- GeSi2 (I-4m2), (001) biaxial strain, ε = +0.5%: Tersoff (force field) volume per atom 21.0 A^3/atom
- Cs2TiF6 (P-3m1), (0001) biaxial strain, ε = +0.75%: DFT (PBEsol) volume per atom 18.3 A^3/atom; vs lab value: unstrained Cs2TiF6 (P-3m1): volume = 18.59 Å³/atom (295 K, diffraction)